First-principles data

Cd1 Li1 Pt1 Sn1 (space group F4̄3m) by r2SCAN -> average volume per atom 17.5 A^3/atom
Al2 In1 O6 Y1 (space group Imm2) by PBEsol -> average volume per atom 10.1 A^3/atom
InGa2Al4PAs6 (space group Cm) by PBE -> average volume per atom 24.0 A^3/atom
As2 O3 (space group P2₁/c) by PBE+D3(BJ) -> average volume per atom 16.3 A^3/atom; vs experiment: As2 O3 (Fd-3m): volume = 16.97 Å³/atom (295 K, diffraction)